Simulation summary

PbSe₄Sr₄Te (I4/m); SevenNet-l3i5 (machine-learned potential); volume 32 Å³/atom
InLiNiRh (F4̄3m); r²SCAN; volume 14 Å³/atom
Al₂Co (P6̄2m); PBEsol; volume 13 Å³/atom
MnAlSn (I4mm); HSE06; volume 15 Å³/atom
La₃S₃Se₂TeTl₃ (Cm); HSE06; volume 32 Å³/atom
TiZr (P3̄m1), 2/2 SL; PBEsol; volume 20 Å³/atom
BiO₁₂Y₆ (R3̄), ε_biax = -4.5% in the (112̄0) plane; vdW-DF3-opt1; volume 13 Å³/atom
cubic AlPt₃, uniaxially strained by -2.25% along [111]; MACE-MPA-0 (machine-learned potential); volume 15 Å³/atom
Br₅Cs₂ITi (I4mm); PET-MAD-S 1.6 (machine-learned potential); volume 36 Å³/atom
LuS₄Ta (C2/c), uniaxially strained by +0.5% along [001]; r²SCAN; volume 21 Å³/atom
C₅PbSi₄ (I4̄); PET-OMAD-S (machine-learned potential); volume 12 Å³/atom
Ba2AlNbO6 (Fm-3m); MACE-MPA-0 (machine-learned potential); volume 13 Å³/atom
pyrochlore Cd₂O₇Sb₂; r2SCAN+D3(BJ)-ATM; volume 12 Å³/atom
AlGaO₈Sb₂ (P2), ε_biax = +0.5% in the (001) plane; r2SCAN+rVV10; volume 10 Å³/atom
CdS₃Zn₂ (P3m1), ε_biax = +0.8% in the (112̄0) plane; PBEsol; volume 21 Å³/atom
Ba₂Pd₂SeTe (C2/m); HSE06; volume 27 Å³/atom
CuHfNi₃Zn (R3m); N12; volume 13 Å³/atom
N₄Nb₃Ta (Cm); PET-OMAD-S (machine-learned potential); volume 11 Å³/atom
CY₂ electride (R3̄m); r²SCAN; volume 23 Å³/atom; vs experiment: volume 22.71 Å³/atom (diffraction)
Sr2LiO2Br (R-3m); SevenNet-0 (machine-learned potential); volume 23 Å³/atom
CaPN (P21/m); PET-OMAD-S (machine-learned potential); volume 16 Å³/atom
Hf₂MnV₃ (R3̄m); r²SCAN; volume 16 Å³/atom
GaSi₃Y₄ (Cm); PET-OMat-S (machine-learned potential); volume 22 Å³/atom
C15 Ir₂Y (Fd3̄m); PBEsol; volume 18 Å³/atom; vs experiment: volume 17.58 Å³/atom (diffraction)
CrRh (Pmma), pressurized to 2 GPa; r2SCAN+rVV10; volume 12 Å³/atom
Pd₈Te (I4/mmm); PBEsol; volume 15 Å³/atom
RhAl3 (Pm-3n); PBEsol; volume 14 Å³/atom
InSiSrZn₂ (C2); HSE06; volume 22 Å³/atom
Zn3Ag3Al2 (P-62m); PBEsol; volume 16 Å³/atom
InGa3PSb3 (Pmm2); vdW-DF3-opt1; volume 28 Å³/atom
Mg2GeSe4 (I-42m); LDA; volume 26 Å³/atom
Bi₂GeTe₄ (R3̄m), uniaxially strained by -1.5% along [0001]; LDA; volume 31 Å³/atom; vs experiment: unstrained Bi2GeTe4 (R-3m): volume 29.61 Å³/atom (diffraction)